{"compound": "gallium(I) bromide", "space_group": "Cmcm", "method": "HSE06+D3(BJ)", "V/N [Å³ per atom]": 28.5}
{"compound": "Mg2C3", "space_group": "C2/m", "method": "MS1", "V/N [Å³ per atom]": 10.9}
{"compound": "Hf2V3Co", "space_group": "R-3m", "system": "uniaxial strain ∥ [11-20]: +2%", "method": "optPBE-vdW", "V/N [Å³ per atom]": 15.8}
{"compound": "AgSbS", "space_group": "C2/m", "system": "under 3 GPa", "method": "PBEsol", "V/N [Å³ per atom]": 21.3}
{"compound": "RbK2TlCl4", "space_group": "P2/m", "method": "WC", "V/N [Å³ per atom]": 31.8}
{"compound": "NbAuLi", "space_group": "Cmme", "system": "under 9 GPa", "method": "r2SCAN", "V/N [Å³ per atom]": 14.9}
{"compound": "strontium telluride", "space_group": "P63/mmc", "system": "under 4.5 GPa", "method": "PBEsol", "V/N [Å³ per atom]": 33.1}
{"compound": "D022 tantalum trialuminide", "method": "r2SCAN", "V/N [Å³ per atom]": 15.6, "experiment": "volume = 15.75 Å³/atom (293 K, diffraction)"}
{"compound": "W5MoN6", "space_group": "P3m1", "method": "LDA", "V/N [Å³ per atom]": 11.4}
{"compound": "CsLiHgF6", "space_group": "P312", "method": "r2SCAN", "V/N [Å³ per atom]": 18.6}
{"compound": "Mg4ZnO5", "space_group": "Immm", "system": "-2% biaxial strain in the (010) plane", "method": "PBEsol", "V/N [Å³ per atom]": 9.2}
{"compound": "Zr3CuAl3Sn2", "space_group": "P-62m", "method": "PET-MAD-S 1.6 (machine-learned potential)", "V/N [Å³ per atom]": 19.2}